{"compound": "chalcopyrite-type zinc tin phosphide", "system": "Sc replacing Zn, on 1 of 10 sublattice sites", "method": "HSE06", "calculated widest gap near the Fermi level [eV]": 1.723, "calculated gap between filled and empty levels [eV]": 0.000, "experiment": "undoped ZnSnP2 (I-42d): band gap = 1.67 eV (295 K, band-to-band photoluminescence)"}
{"compound": "SnZrGe2O7", "space_group": "C2", "method": "DD-r2SCANH+SOC", "calculated widest gap near the Fermi level [eV]": 4.918, "calculated gap between filled and empty levels [eV]": 4.918}
{"compound": "Rb2ScInCl6", "space_group": "R-3", "method": "HSE06", "calculated widest gap near the Fermi level [eV]": 4.075, "calculated gap between filled and empty levels [eV]": 4.075}
{"compound": "LaFeAl2O6", "space_group": "R3", "system": "neutral Al vacancy (site 2 of 2), 40-atom cell", "method": "optB88-vdW", "remark": "not the ground state; doubtful: the moment doesn't fit the electron count, so bands are partly filled on this k-mesh", "calculated widest gap near the Fermi level [eV]": 0.816, "calculated gap between filled and empty levels [eV]": 0.000}
{"compound": "Cu2CdSiS2Te2", "space_group": "C2", "system": "Cl replacing Te, on 1 of 8 sublattice sites", "method": "HSE06", "calculated widest gap near the Fermi level [eV]": 1.446, "calculated gap between filled and empty levels [eV]": 0.000}
{"compound": "InHBr", "space_group": "C2/m", "system": "neutral In interstitial, 36-atom cell", "method": "PBEsol", "calculated widest gap near the Fermi level [eV]": 1.453, "calculated gap between filled and empty levels [eV]": 0.000}
{"compound": "tetragonal scheelite bismuth vanadate", "method": "LMBJ", "calculated widest gap near the Fermi level [eV]": 2.886, "calculated gap between filled and empty levels [eV]": 2.886}
{"compound": "trirutile zinc tantalate", "system": "Ir replacing Zn, on 1 of 4 sublattice sites", "method": "PBEsol", "calculated widest gap near the Fermi level [eV]": 0.841, "calculated gap between filled and empty levels [eV]": 0.000, "experiment": "undoped ZnTa2O6 (Pbcn): band gap = 4.36 eV"}
{"compound": "PdGeS", "space_group": "Pca21", "method": "r2SCAN", "calculated widest gap near the Fermi level [eV]": 0.268, "calculated gap between filled and empty levels [eV]": 0.268}
{"compound": "Mg2GaSbN4", "space_group": "Pmn2_1", "system": "Hg replacing Ga, on 1 of 4 sublattice sites", "method": "HSE06", "calculated widest gap near the Fermi level [eV]": 1.253, "calculated gap between filled and empty levels [eV]": 0.923, "net spin moment of the cell [μB]": 1, "largest spin moment on one atom [μB]": 0.433}
{"compound": "RaSr2S3", "space_group": "P-3m1", "method": "MGGAC", "calculated widest gap near the Fermi level [eV]": 3.087, "calculated gap between filled and empty levels [eV]": 3.087}
{"compound": "ordered In0.25Ga0.75P0.5As0.5", "space_group": "R3m", "method": "HSE06", "calculated widest gap near the Fermi level [eV]": 1.036, "calculated gap between filled and empty levels [eV]": 1.036}
{"compound": "Na3TeH", "space_group": "P6_3/mmc", "system": "As replacing Te, on 1 of 6 sublattice sites", "method": "HSE06", "calculated widest gap near the Fermi level [eV]": 2.165, "calculated gap between filled and empty levels [eV]": 0.451, "net spin moment of the cell [μB]": 1, "largest spin moment on one atom [μB]": 0.330}
{"compound": "ordered Rb0.6Li0.4I", "space_group": "Immm", "system": "Se replacing I (4-fold site), on 1 of 25 sublattice sites", "method": "HSE06", "calculated widest gap near the Fermi level [eV]": 2.568, "calculated gap between filled and empty levels [eV]": 1.554, "net spin moment of the cell [μB]": 1, "largest spin moment on one atom [μB]": 0.509}
{"compound": "orthorhombic AgCNS", "space_group": "Pnnm", "method": "HISS+SOC", "calculated widest gap near the Fermi level [eV]": 3.992, "calculated gap between filled and empty levels [eV]": 3.992, "experiment": "AgCNS (C2/c): band gap = 3.4 eV (powder, nanostructure, diffuse reflectance)"}
{"compound": "HfSnS2Se2", "space_group": "C2/m", "system": "In replacing Sn (next to 4 S and 2 Se), on 1 of 4 sublattice sites", "method": "r2SCAN+D3(BJ)", "remark": "doubtful: the moment doesn't fit the electron count, so bands are partly filled on this k-mesh", "calculated widest gap near the Fermi level [eV]": 0.955, "calculated gap between filled and empty levels [eV]": 0.000}
{"compound": "Gadox (gadolinium oxysulfide)", "system": "N replacing O, 8.33% N-doped", "method": "HSE06", "remark": "doubtful", "calculated widest gap near the Fermi level [eV]": 2.315, "calculated gap between filled and empty levels [eV]": 1.214, "net spin moment of the cell [μB]": 83, "largest spin moment on one atom [μB]": 6.849, "experiment": "undoped Gd2O2S (P-3m1): optical gap = 4.6 eV (roughly, at an unstated temperature)"}
{"compound": "chalcopyrite cadmium germanium arsenide", "space_group": "I-42d", "method": "LDA", "remark": "doubtful: the k-points may have missed a band edge, or a crossing of bands", "calculated widest gap near the Fermi level [eV]": 0.237, "calculated gap between filled and empty levels [eV]": 0.237, "experiment": "band gap = 0.53 eV"}
{"compound": "orthorhombic beryllium silicon nitride", "system": "Se replacing Be, 6.25% Se-doped", "method": "PBEsol", "remark": "doubtful: the cell isn't fully relaxed", "calculated widest gap near the Fermi level [eV]": 1.906, "calculated gap between filled and empty levels [eV]": 1.906}
{"compound": "α-copper(II) orthovanadate", "method": "PBEsol0", "calculated widest gap near the Fermi level [eV]": 3.454, "calculated gap between filled and empty levels [eV]": 3.454, "largest spin moment on one atom [μB]": 0.762, "experiment": "band gap = 2.18 eV (powder, diffuse reflectance)"}
{"compound": "Sc2MnS4", "space_group": "C2/m", "system": "Cu replacing Mn, on 1 of 4 sublattice sites", "method": "HSE06", "calculated widest gap near the Fermi level [eV]": 1.256, "calculated gap between filled and empty levels [eV]": 0.807, "net spin moment of the cell [μB]": 4, "largest spin moment on one atom [μB]": 4.529}
{"compound": "Al6As5Sb", "space_group": "P-4m2", "method": "HSE06", "calculated widest gap near the Fermi level [eV]": 1.734, "calculated gap between filled and empty levels [eV]": 1.734}
{"compound": "MgO", "space_group": "Fm-3m", "system": "Pd substituting for Mg, 1 in 27", "method": "HSE06", "calculated widest gap near the Fermi level [eV]": 3.284, "calculated gap between filled and empty levels [eV]": 3.284, "net spin moment of the cell [μB]": 2, "largest spin moment on one atom [μB]": 1.361, "experiment": "undoped MgO (magnesia, Fm-3m): band gap = 7.8 eV"}
{"compound": "Na3Mg2BiO6", "space_group": "C2/m", "system": "neutral Li interstitial, 36-atom supercell", "method": "DD-r2SCANH", "calculated widest gap near the Fermi level [eV]": 2.749, "calculated gap between filled and empty levels [eV]": 2.018, "net spin moment of the cell [μB]": 1, "largest spin moment on one atom [μB]": 0.162}
{"compound": "Ge3SeTe2", "space_group": "P3m1", "system": "P substituting for Se, 1 in 4", "method": "HSE06", "calculated widest gap near the Fermi level [eV]": 0.340, "calculated gap between filled and empty levels [eV]": 0.000}
{"compound": "MoO2Cl2 (molybdenum dichloride dioxide)", "system": "two-dimensional crystal", "method": "PBEsol", "calculated widest gap near the Fermi level [eV]": 2.138, "calculated gap between filled and empty levels [eV]": 2.138}
{"compound": "HgZn2Te3", "space_group": "C2", "system": "Ag replacing Hg, on 1 of 4 sublattice sites", "method": "HSE06", "calculated widest gap near the Fermi level [eV]": 0.767, "calculated gap between filled and empty levels [eV]": 0.000}
{"compound": "Ga4NAs2Sb", "space_group": "I-42m", "system": "C replacing N, on 1 of 4 sublattice sites", "method": "TASK", "calculated widest gap near the Fermi level [eV]": 0.996, "calculated gap between filled and empty levels [eV]": 0.000}
{"compound": "Fr2SiCl6", "space_group": "Fm-3m", "method": "PBEsol", "calculated widest gap near the Fermi level [eV]": 3.346, "calculated gap between filled and empty levels [eV]": 3.346}
{"compound": "LiNbO3-type zinc metagermanate", "space_group": "R3c", "system": "Sn replacing Ge, on 1 of 8 sublattice sites", "method": "r2SCAN0", "calculated widest gap near the Fermi level [eV]": 4.741, "calculated gap between filled and empty levels [eV]": 4.741}
{"compound": "InGa6As7", "space_group": "R3m", "method": "HSE06", "calculated widest gap near the Fermi level [eV]": 0.887, "calculated gap between filled and empty levels [eV]": 0.887}
{"compound": "AuAgF6", "space_group": "P312", "method": "HSE06", "calculated widest gap near the Fermi level [eV]": 1.467, "calculated gap between filled and empty levels [eV]": 1.467}